Benchmark for C3H9Cl2PPt (P21/c)

### Volume
| source | value | notes |
|---|---|---|
| r2SCAN+rVV10 | 11.8 Å³/atom | calculated |
| measured | 12.46 Å³/atom | 293 K, diffraction |